DFT results

formula; space group; theory; remark; result; experimental value
c-hafnium oxide; -; r²SCAN; -; V/N 10.8 Å³ per atom; volume = 11.15 Å³/atom (diffraction)
CdMg2Te4Zn; P-4m2; GGA-PBEsol; -; "lowest ω_opt(Γ) (< 0 if imaginary) 31.65 cm-1; ε∞ (isotropic average) 7.079; direction-averaged lattice contribution to the thermal conductivity at 300 K 4.856 W/m·K; phonon thermal conductivity κph in the plane normal to c at 300 K 5.351 W/m·K; κL along the c axis at 300 K 3.865 W/m·K; average lattice thermal conductivity of the isotopically pure crystal at 300 K 4.963 W/m·K"; -
Co4ScZr; F-43m; GGA-PBEsol; -; "lowest ω_opt(Γ) (< 0 if imaginary) 131.9 cm-1; EPC constant λ 0.299; 300 K electron mean free path 3.267 nm"; -
AsCl2F; Cm; LDA; doubtful: it relaxed to a cell whose proportions differ from the given one's by over 8%; calculated band-gap energy 3.23 eV; -
Cs3KI4; Cmmm; LDA; -; "Hill shear modulus 7.26 GPa; isotropic Young's modulus in the Voigt–Reuss–Hill (VRH) scheme 19.26 GPa; frequency of the highest optical mode at Γ in the computed cell 115.5 cm-1; Poisson's ratio (Voigt–Reuss–Hill average) 0.327; polycrystalline longitudinal sound velocity 2.606 km s⁻¹; aggregate shear-wave velocity VS 1.322 km s⁻¹"; -
NbNiSi2; P4/nmm; r²SCAN; -; "density of states N(E) averaged over approximately EF ± 0.2 eV 0.396 states/eV per atom; spin polarization ratio near the Fermi energy -23.78 %; largest on-site spin moment 0.434 Bohr magnetons"; -
CuLi2Rh3S6; R-3; rMS-RPBEl; -; hole conductivity effective mass (directional harmonic mean) 1.209 m_0; -
Al3GaIn2P6; P1; r²SCAN; -; V/N 22.1 Å³ per atom; -